Calculated properties

With rev-vdW-DF2, we obtain for I2N2NbSc (P-6m2) a V/N of 20.2 A^3/atom.
Experimentally, Bi2S3 (Pnma) has a smallest direct gap of 1.7 eV (electrodeposited film). With HSE03, we obtain for bismuthinite (Bi2S3) a calculated minimum direct band gap of 1.831 eV.
With GGA-PBE, we obtain for Sr2ZrRuO6 (I4/m) a density of electronic states g(E) within roughly 0.2 eV on either side of the Fermi level of 0.272 states/eV per atom, a spin polarization ratio near the Fermi energy of -98.68 % and a maximum spin magnetic moment on a single atom of 1.408 μ_B.
Calculations on Au3Fe (Pm-3m) with WC (remark: not the ground state) yield a formation energy from the elements of 0.22 eV atom⁻¹.
In experiments on unstrained MnRbSb (P4/nmm), the volume is 31.60 Å³/atom (diffraction). Calculations on MnRbSb (P4/nmm) (biaxially strained by -1.5% in the (001) plane) with SevenNet-0 (machine-learned potential) yield a V/N of 33.2 A^3/atom.
Calculations on O6Pb2SbV (P4/mmm) with r2SCAN meta-GGA yield a total magnetic moment per atom of 0.18 μ_B/atom.
In the lab, Si3N4 (P31c) shows a formation enthalpy of -850.9 kJ/mol (α). Calculations on alpha-Si3N4 (P31c) with GGA-PBEsol yield a formation energy from the elements of -1.26 eV atom⁻¹.
In experiments on unstrained PbZrO3 (Pbam), the volume is 14.25 Å³/atom (300 K, diffraction). With GGA-PBEsol, we obtain for PbZrO3 (P4mm) (+1% biaxial strain in the (001) plane) a V/N of 14.6 A^3/atom.
With PBE0@PBE, we obtain for BaO6Sb2 (P-31m) a calculated minimum direct band gap of 5.329 eV.
Calculations on fluorite-type NiSi2 (under +0.75% shear between [001] and [110]) with DFT-LDA yield a density of electronic states g(E) within roughly 0.2 eV on either side of the Fermi level of 0.289 states/eV per atom, a ⟨vF⟩ of 6.573 10⁵ m/s, an E_strain of 0.171 meV per atom and a shearing stress (τ) of 0.616 GPa.
With GGA-PBEsol, we obtain for CaKNbO6Zr (F-43m) a V/N of 13.2 A^3/atom.
Calculations on Br3Rb4Sb3 (Cm) with GGA-PBEsol yield a D_calc of 3.371 g cm⁻³, a mean nearest-neighbour (NN) spacing of 3.113 Å, a lattice constant a of 7.797 Å, a b of 8.342 Å, a length of lattice vector c of 14.62 Å and a conventional unit cell angle β of 101.3 degrees.
As measured, unstrained Cu2O (Pn-3m) has an electron mass of 1 m_e. Calculations on Cu2O (Pn-3m) (biaxially strained by -1.2% in the (001) plane) with r2SCAN meta-GGA yield a me* of 0.92 m₀.
Calculations on ordered Ti0.5Hf0.5CoSi (P21/m) with GGA-PBEsol yield a V/N of 13.4 A^3/atom.
Calculations on Ge4Ni2PtRu (Pm) with PET-OMat-S (machine-learned potential) yield a bulk modulus K of 149 GPa.
With DFT-LDA, we obtain for SrAs2O6 (P-31m) a min. optical phonon freq. at Γ (imag. as negative) of 135.2 1/cm.
Calculations on Y2TaNbO8 (C2) (+2.4% biaxial strain in the (010) plane) with GGA-PBEsol yield an avg. in-plane stress (+ = tension) of 7.796 GPa.
With SevenNet-l3i5 (machine-learned potential), we obtain for ordered Zn2Ge0.5Si0.5O4 (I-4) a bulk modulus K of 125 GPa.
With GGA-PBE, we obtain for CaO3Sn (Pm-3m) (in the CaTiO3 lattice) a calculated minimum direct band gap of 4.328 eV.
With GGA-PBE, we obtain for N4PbSi2 (Cc) a calculated minimum direct band gap of 0.964 eV.
With GW (G0W0 from PBEsol), we obtain for BN2Sc (P3m1) a calculated minimum direct band gap of 3.658 eV.
Calculations on monoclinic BLiO2 (biaxially strained by -1% in the (001) plane) with GGA-PBEsol yield a me* of 0.63 m₀.
Calculations on GaIn2P3 (I-4m2) with PBEsol+D3 yield a min. optical phonon freq. at Γ (imag. as negative) of 59.48 1/cm.
Calculations on ilmenite-type MnO3Sn (biaxially strained by -1.5% in the (0001) plane) with GGA-PBE yield an out-of-plane strain ε⊥ for the (0001) orientation of 1.535 %.
With HSE06@PBE, we obtain for AuO8SbTe2 (P2) (in the AuSbW2O8 lattice) (remark: doubtful: the step to a band edge, which was taken from another method's bands, may not hold here) a calculated minimum direct band gap of 0.907 eV.
With MACE-MPA-0+D3(BJ) (machine-learned potential), we obtain for Cd3Mg3SSe5 (P3m1) (remark: without LO-TO splitting) a highest Γ-point phonon frequency of 351 1/cm.
Calculations on AsLiSe2 (R-3m) with r2SCAN meta-GGA yield a formation energy from the elements of -0.57 eV atom⁻¹.
When unstrained SZn (phase not stated) is measured, the hole mass is 0.58 m_e (300 K, zincblende and wurtzite not distinguished). With DFT-LDA, we obtain for 4H-SZn (P63mc) (biaxially strained by +0.75% in the (0001) plane) a directionally averaged hole effective mass (harmonic mean) of 0.373 m₀, an E_strain of 1.133 meV per atom and an avg. in-plane stress (+ = tension) of 1.265 GPa.
With GGA-PBE, we obtain for C2SiTi (Cm) (external pressure of 3 GPa) a V/N of 11.6 A^3/atom.
Calculations on RuTi (Pm-3m) (in the HfRu lattice) with optB88-vdW yield a bulk modulus K of 103 GPa.
Calculations on ordered Hf0.5Zr0.5O2 (R-3m) (in the HfTiO4 lattice) with r2SCAN meta-GGA yield a me* of 0.82 m₀.
Calculations on NaTl-type CdLi with GGA-PBE yield a density of electronic states g(E) within roughly 0.2 eV on either side of the Fermi level of 0.333 states/eV per atom and a ⟨vF⟩ of 10.27 10⁵ m/s.